Task: estimate the r2SCAN+U result for MnHPO4 (No. 8).
Answer: largest atomic moment 4.25 μB, magnetisation 0.00 T and lead of parallel spins over the best other order -76 meV per magnetic atom

Q: What does DFT-r2SCAN give for UGeAs (No. 129)?
A: The largest atomic moment is 1.91 μB, the magnetisation is 0.00 T, the size of the spin polarisation at Fermi level is 0.0 % and the lead of parallel spins over the best other order is -28.7 meV per magnetic atom.

Task: estimate the DFT-r2SCAN result for NaBa2OsO6 (No. 225).
Answer: largest atomic moment 0.44 μB, magnetisation 0.08 T, size of the spin polarisation at Fermi level 97 % and lead of parallel spins over the best other order 11.8 meV per magnetic atom
Experimentally, it has a net moment of 0.02 μB/atom (in a saturating field, roughly, the net moment of a canted antiferromagnet, at a low temperature, by magnetisation measurements, on a single crystal).

Task: estimate the r2SCAN+U result for K2CuMnF6 (No. 65).
Answer: largest atomic moment 4.11 μB, magnetisation 0.34 T and lead of parallel spins over the best other order -33 meV per magnetic atom

Task: estimate the r2SCAN+U+rVV10 result for FeF4 (iron tetrafluoride) (No. 87).
Answer: largest atomic moment 3.20 μB, magnetisation 0.00 T and lead of parallel spins over the best other order -59.5 meV per magnetic atom

Q: What does r2SCAN+U give for NiFeF6 (P21/c)?
A: The largest atomic moment is 4.06 μB and the magnetisation is 0.00 T.

Task: estimate the r2SCAN+U result for Mg4Mn5(AsO4)6 (No. 82).
Answer: largest atomic moment 4.30 μB, magnetisation 0.00 T and lead of parallel spins over the best other order -3 meV per magnetic atom

Task: estimate the r2SCAN+U+rVV10 result for K2MnCl4 (potassium tetrachloromanganate(II)) (No. 227) (remark: the magnetic order is undecided).
Answer: largest atomic moment 4.37 μB, magnetisation 0.00 T and lead of parallel spins over the best other order 0.0 meV per magnetic atom

Task: estimate the r2SCAN+U result for LiAgCrF6 (C2/c).
Answer: largest atomic moment 2.38 μB and magnetisation 0.44 T

Task: estimate the r2SCAN+U result for CuMn4Cr3F20 (No. 2) (remark: the magnetic order is undecided).
Answer: largest atomic moment 4.10 μB, magnetisation 0.88 T and lead of parallel spins over the best other order 2 meV per magnetic atom

Task: estimate the r2SCAN+rVV10 result for ordered Na0.5Li0.5FeTe2 (No. 121).
Answer: largest atomic moment 3.47 μB and magnetisation 0.00 T

Task: estimate the r2SCAN+rVV10 result for BaMnBiH (R-3m).
Answer: largest atomic moment 4.32 μB, magnetisation 0.00 T and lead of parallel spins over the best other order -188 meV per magnetic atom

Task: estimate the r2SCAN+rVV10 result for Mg2MnPCl3 (No. 156).
Answer: largest atomic moment 3.59 μB, magnetisation 0.00 T and lead of parallel spins over the best other order -340 meV per magnetic atom

Q: What does r2SCAN+U give for MgCd2Fe3O8 (No. 12)?
A: The largest atomic moment is 3.99 μB, the magnetisation is 0.00 T and the lead of parallel spins over the best other order is -15 meV per magnetic atom.

Task: estimate the DFT-r2SCAN result for CuFe3O6 (No. 148).
Answer: largest atomic moment 3.70 μB, magnetisation 0.36 T and lead of parallel spins over the best other order -214 meV per magnetic atom

Task: estimate the DFT-r2SCAN result for GdBi2O4F (No. 166).
Answer: largest atomic moment 6.89 μB, magnetisation 0.00 T and lead of parallel spins over the best other order -1 meV per magnetic atom